Crystal, Space group, Functional, Result, measured
Sr2MgFeO6, Fm-3m, r2SCAN+U, Fe magnetic moment 2.51 μB; O magnetic moment 0.18 μB, -
FeNi9Zn2, P4/mmm, r2SCAN, Fe magnetic moment 3.14 μB; Zn magnetic moment -0.04 μB, -
TaMoO₅, "C2/c, #15", r2SCAN+U, Mo magnetic moment 0.54 μB, -
Rb₂NaEuCl₆, "Fm-3m, #225", r2SCAN+rVV10, Eu magnetic moment 6.10 μB; Cl magnetic moment -0.03 μB, -
La2YSi2, P4/mbm, r2SCAN, La magnetic moment 0.05 μB; Y magnetic moment 0.18 μB, -
MnAu₈Al₂, "P-1, #2", r2SCAN, Mn magnetic moment 4.36 μB, -
NaEuPt₂P₂, "P6₃/mmc, #194", r2SCAN, Eu magnetic moment 6.66 μB, -
CaNi4P2, R-3m, r2SCAN, P magnetic moment 0.05 μB, -
MnNi₇, "Fm-3m, #225", r2SCAN, Mn magnetic moment 3.51 μB, -
K2ScNpS4, P2/m, r2SCAN+rVV10, Sc magnetic moment 0.05 μB; Np magnetic moment 3.58 μB, -
PuAmO₃, "Pnma, #62", r2SCAN, Pu magnetic moment 3.93 μB; Am magnetic moment 5.84 μB, -
Ca₃Mg, "P6₃/mmc, #194", r2SCAN, Mg magnetic moment 0.05 μB, -
Zr₃CrMn₈, "P1, #1", r2SCAN, Cr magnetic moment -3.45 μB, -
AgInCr₄Se₈, "F-43m, #216", r2SCAN, Ag magnetic moment -0.04 μB; Cr magnetic moment 2.94 μB, -
SrHgPaCl6, P-31c, r2SCAN+rVV10, Pa magnetic moment 0.93 μB, -
Hf₃CoN, "Cmcm, #63", r2SCAN, Co magnetic moment 0.98 μB, -
Sr₁₀RhRu₄O₂₀, "I4/m, #87", r2SCAN, Rh magnetic moment 0.20 μB; Ru magnetic moment 1.17 μB, -
BaCrF₄, "C2/m, #12", r2SCAN+U, Cr magnetic moment 3.03 μB, -
ScNiPdPt, "Pmmm, #47", r2SCAN, Sc magnetic moment -0.06 μB; Ni magnetic moment 0.54 μB; Pd magnetic moment 0.09 μB; Pt magnetic moment 0.09 μB, -
La₂NiFeO₆, "C2/m, #12", r2SCAN+U, Ni magnetic moment 1.48 μB; Fe magnetic moment 3.73 μB, -
Cr₅Te₆Se₂, "C2/m, #12", r2SCAN, Se magnetic moment -0.15 μB, -
Yb₂NiIrO₆, "C2/m, #12", r2SCAN+U, Yb magnetic moment 0.74 μB; Ni magnetic moment -1.63 μB; Ir magnetic moment 0.59 μB, -
CoNi₃, "I4/mmm, #139", r2SCAN, Co magnetic moment 1.99 μB, "CoNi3 (alloy, Fm-3m): ordered moment = 1.9 μB (for Co, neutron diffuse scattering)"
ScCrFe, C2/m, r2SCAN, Sc magnetic moment -0.38 μB; Fe magnetic moment 2.46 μB, -